{"formula": "monoclinic HfO2", "sg": "P21/c", "xc": "MACE-MPA-0+D3(BJ) (machine-learned potential)", "average volume per atom [Å3/atom]": 11.6, "experiment": "volume 11.53 Å³/atom (diffraction)"}
{"formula": "ordered Ba2Hf0.5Zr0.5SnO6", "sg": "I4/mmm", "xc": "DFT (PBE)", "average volume per atom [Å3/atom]": 14.8}